DFT results

Task: estimate the LDA result for Sb at the Te position (SbTe) (site 2 of 3) in tetragonal HgZn5Te6 in P-4m2, #115 (substituted fraction x = 1/12).
Answer: calculated widest gap near the Fermi level 0.577 eV and calculated gap between filled and empty levels 0.000 eV

Task: estimate the LDA result for monoclinic MgV2Cl6 in C2/m, #12 (remark: not the ground state; doubtful: it includes the strain energy of another functional's geometry).
Answer: energy of formation -1.7 eV per atom

Q: What does r²SCAN give for ε1-Cu3Ge in Pmmn?
A: The lattice constant a is 4.176 Å, the lattice constant b is 5.246 Å, the lattice constant c is 4.522 Å, the density is 8.827 g/cm³, the mean distance to the nearest neighbour is 2.569 Å and the shortest distance between two atoms is 2.559 Å.
Experiment gives Cu3Ge (Pmmn) a = 4.2 Å (on the paper's own axes).

Q: What does PBEsol give for a neutral La vacancy (VLa) in tetragonal La2ScPt3Si4 in P-4m2, #115 (relative to the pure elements, supercell of 30 atoms)?
A: The defect formation energy is 4.9 eV.

Task: estimate the MS1 result for Ni2AlGe3 in C2221.
Answer: density of states within about 0.4 eV of the Fermi level 0.267 states/eV per atom

Task: estimate the r²SCAN result for a (100)-oriented tetragonal CaAlSi surface in I41md, #109 (6.3 Å thick film).
Answer: density of states within about 0.2 eV of the Fermi level 0.613 states/eV per atom

Task: estimate the r²SCAN result for Sc7NiI12 in R-3.
Answer: largest spin moment on one atom 0.577 μB

Task: estimate the HSE06 result for neutral interstitial N (N_i) in trigonal Mo3MnGa2C2 in P3m1, #156 (32-atom supercell).
Answer: density of states within about 0.4 eV of the Fermi level 0.360 states/eV per atom, spin polarisation near the Fermi level 6.31 %, net spin moment of the cell 10.59 μB and largest spin moment on one atom 3.458 μB

Task: estimate the r2SCAN+D3(BJ)-ATM+SOC result for Sn at the Al position (SnAl) (site 2 of 5) in tetragonal La2AgAl7 in P-4m2, #115 (substituted fraction x = 1/28).
Answer: density of states within about 0.4 eV of the Fermi level 0.360 states/eV per atom

Q: What does HSE06 give for monoclinic Lu4Te2SeS in P2/m, #10?
A: The calculated band gap is 0.0 eV.

Q: What does SevenNet-0+D3(BJ) (machine-learned potential) give for a neutral F vacancy (site 5 of 6) in BaRh2F12 in P-1 (30-atom cell, from the pure elements)?
A: The defect formation energy is 1.8 eV.

Task: estimate the r2SCAN+D3(BJ) result for an ultrathin sheet of monoclinic InAlCl6 in C2, #5 (2L).
Answer: calculated band gap 4.5 eV

Q: What does r²SCAN give for orthorhombic Sc4PS2 in Cmcm, #63?
A: The volume is 19 Å³ per atom.

Q: What does HSEsol give for a thin film exposing the (100) face of MgZrSb (about 11 Å thick, orientation given in the ordered crystal's axes, with zinc in place of the outermost magnesium)?
A: The work function is 4.0 eV.

Task: estimate the PBEsol result for Sn3Ge7Si2 in P3m1 (remark: doubtful).
Answer: density of states within about 0.4 eV of the Fermi level 0.197 states/eV per atom

Task: estimate the r²SCAN result for a (11-20)-oriented rhombohedral Co3Cu5 surface in R-3m, #166 (6.2 Å thick film).
Answer: surface energy 2.1 J/m²